Computed values

[HSE06] SnSe5 [C2/m]: computed lowest direct bandgap = 1.47 eV, mass per unit volume = 5.16 g cm⁻³, energy relative to the most stable decomposition products = 158 meV per atom
[HSE06] NaH₂AsO₄·H₂O [P2₁2₁2₁]: computed lowest direct bandgap = 6.17 eV
[HSE06] Mg4CdS5 [R3m]: computed band gap Eg = 3.38 eV
[HSE06+D3] ZrSnS₃ [Pnma]: average volume per atom = 22.5 Å3/atom [observed: volume = 23.63 Å³/atom (295 K, diffraction)]
[perturbation theory (r²SCAN)] Cd₄GeSe₆ [Cc]: electronic dielectric constant supplied to AMSET = 6.8
[r²SCAN+rVV10] La₂ReO₅ [I4/m]: computed band gap Eg = 1.28 eV
[r2SCAN] KLuZnTe₃ [Cmcm]: bulk modulus B0 = 22 GPa
[DD-r²SCANH with spin-orbit coupling] Ba₃La₄O₉ [R3]: computed band gap Eg = 5.25 eV
[at 1064 nm, r²SCAN carried to HSE06's gap by Miller's rule] wurtzite ZnS, wavelength: 1064: maximum phase-matched d_eff at 1064 nm = 0.00 pm/V, squared phase-matched non-linear coefficient over refractive index cubed at 1064 nm = 0.00 pm²/V², powder d_eff (λ = 1064 nm) = 4.82 pm/V, maximum SHG coefficient d for parallel pump and harmonic polarizations at 1064 nm = 10.12 pm/V
[r2SCAN] Mg₂CrNb₂O₈ [C2/c]: formation energy per atom = -2.79 eV per atom
[r2SCAN] Ca2TiO4 [P4122]: LTC in the direction of easiest heat flow at 300 K from the phonon Boltzmann equation at the r2SCAN level = 5.59 W m-1 K-1
[anisotropic Eliashberg theory in r²SCAN] Lu3Pd4 [R-3]: Tc (anisotropic Eliashberg, r2SCAN) = 0.0 K
[r2SCAN] Cu₂ZnSiTe₂S₂ [C2]: average volume per atom = 21.9 Å3/atom
[r²SCAN+U] SrZnV(PO₄)₂ [P1̄]: total magnetic moment per atom = 0.00 μ_B/atom
[r2SCAN] Os₂Be₂Al [P4/mbm]: shear modulus of elasticity = 164 GPa, modulus of elasticity = 403 GPa
[DD-r²SCANH with spin-orbit coupling] MgGa2SiN4 [Pmn21]: computed band gap Eg = 5.24 eV
[r2SCAN] Lu₂WO₆ [P2/c]: r2SCAN-calculated ε_inf = 4.66
[r2SCAN] ScInS₃ [I4₁/amd]: ε∞ = 6.30, frequency of the lowest Γ-point optical mode = 41 cm-1, highest Γ-point phonon frequency including LO–TO splitting = 386 cm-1, mean infrared-active phonon frequency = 185 cm-1
[HSE06] AgP₂ [P2₁/c]: computed band gap Eg = 1.24 eV
[r²SCAN, from the Fermi surface] YHf₄N₄ [I4/m]: mean intraband plasma frequency = 4.24 eV
[r2SCAN] Sc₂Ni₄Ga₃ [Cmce]: total magnetic moment per atom = 0.00 μ_B/atom
[r²SCAN+rVV10] RbBiTe₂ [R3̄m]: lattice thermal conductivity along the a axis at 300 K from the Boltzmann transport equation with r2SCAN = 1.71 W m-1 K-1, r2SCAN lattice thermal conductivity κL in the b direction at 300 K from the phonon Boltzmann equation = 1.71 W m-1 K-1, lattice thermal conductivity along the c axis at 300 K (BTE, r2SCAN) = 1.45 W m-1 K-1, r2SCAN BTE mean free path Λ50 at 50% thermal conductivity accumulation at 300 K = 9.4 nm, lattice contribution to the thermal conductivity at 300 K (directional average, single isotope per element, r2SCAN + BTE) = 1.63 W m-1 K-1, r2SCAN BTE 4ph share of heat-carrying phonon scattering at T = 300 K = 11.9 %
[HSE06] Cu₃TaSe₃S [R3m]: computed lowest direct bandgap = 3.06 eV
[HSE06] InGeCl₃ [R3c] (remark: relaxed again to a c axis 14% longer than its try's): highest Γ-point phonon frequency without LO–TO splitting (HSE06) = 312 cm-1, maximum IR mode intensity calculated with HSE06 = 379 km/mol per formula unit, volume-normalized sum of all IR mode intensities calculated with HSE06 = 4.42 km/mol per Å³, relative contribution of the most intense peak to the total infrared intensity at the HSE06 level = 48 %, strongest IR-active phonon frequency from the HSE06 hybrid functional = 227 cm-1